DFT results

LDA run on MoZnInF₆(112̄0) surface [P312, #149], thickness t = 5.5 Å finished: maximum local spin moment = 2.529 Bohr magnetons
BEEF-vdW run on GdPdSn [P6̄2m, #189] finished: maximum local spin moment = 6.781 Bohr magnetons
r²SCAN run on cubic BaSnO3 [Pm-3m], Mo substituting for Sn, 1 in 7 (remark: doubtful: differences from other cells or methods may come from unequal k-meshes, smearings or other settings) finished: maximum local spin moment = 1.232 Bohr magnetons
r²SCAN run on iron(II) diphosphate(010) surface [P2₁/c, #14], thickness t = 14.7 Å finished: maximum local spin moment = 3.554 Bohr magnetons
r²SCAN run on MgVO₃ [Cmcm, #63] finished: maximum local spin moment = 0.789 Bohr magnetons
M05 run on In₇GaP₅As₃ [P3m1, #156], neutral vacancy on the phosphorus sublattice (site 2 of 5), 48 atoms per supercell finished: maximum local spin moment = 0.080 Bohr magnetons
HSE06 run on Ca₂MnN₃(001) surface [P1̄, #2], thickness t = 11.5 Å finished: maximum local spin moment = 1.389 Bohr magnetons
PBEsol run on Cr₄MoWS₄Se₈ [Cm, #8] finished: maximum local spin moment = 0.000 Bohr magnetons
r²SCAN run on VMnAl2 [F-43m], (110) surface, 4.1 Å film (remark: doubtful) finished: maximum local spin moment = 3.872 Bohr magnetons
TASK run on Fr2NaTlF6 [Fm-3m], neutral Fr vacancy, 40-atom cell (remark: doubtful: the cell's symmetry or starting geometry may have kept it from a lower structure) finished: maximum local spin moment = 0.039 Bohr magnetons
PBEsol run on LiFePb₂O₆, slab cut parallel to the (010) plane, thickness ≈ 8 Å, indices referred to the ordered cell, Zr substituted for the outermost Pb finished: maximum local spin moment = 2.608 Bohr magnetons
r²SCAN run on Sr₂CuGe₂O₇(100) surface [P4̄2₁m, #113], thickness t = 12.4 Å finished: maximum local spin moment = 0.654 Bohr magnetons
LDA run on Cs₄RuO₄(010) surface [C2/m, #12], thickness t = 9.9 Å finished: maximum local spin moment = 1.294 Bohr magnetons
r²SCAN run on In₇P₂Sb₅ [Cm, #8], neutral vacancy on the indium sublattice (site 7 of 7), 42 atoms per supercell finished: maximum local spin moment = 0.534 Bohr magnetons
HSE06 run on TaCo2Ga [Fm-3m], (110) surface, 4.2 Å film finished: maximum local spin moment = 1.514 Bohr magnetons
r²SCAN run on Ca2CrSbO6 [P21/c] finished: maximum local spin moment = 2.560 Bohr magnetons; vs observed: ordered moment = 2.564 μB (for Cr, 2 K, neutron powder diffraction)
HISS run on FeGeOS [P2₁2₁2₁, #19] finished: maximum local spin moment = 2.023 Bohr magnetons
HSE12s run on MnCo₃Se₄ [P4̄3m, #215] finished: maximum local spin moment = 3.759 Bohr magnetons
r²SCAN run on VNbO₄(001) surface [P2/c, #13], thickness t = 10.0 Å finished: maximum local spin moment = 1.580 Bohr magnetons
HISS run on YFeF6 [Fm-3m], (001) surface, 4.1 Å film finished: maximum local spin moment = 4.201 Bohr magnetons
r²SCAN run on MnSbSe₂Br(010) surface [Pnma, #62], thickness t = 7.9 Å (remark: not the ground state) finished: maximum local spin moment = 4.499 Bohr magnetons
HSEsol run on K₂CuVS₄(100) surface [Fddd, #70], thickness t = 5.3 Å finished: maximum local spin moment = 1.816 Bohr magnetons
LDA+U run on UNI [P4/nmm, #129], two-dimensional crystal, 2 layers thick finished: maximum local spin moment = 1.633 Bohr magnetons
r²SCAN run on TiAu2Al [P4/mmm], (110) surface, 4.3 Å film finished: maximum local spin moment = 1.033 Bohr magnetons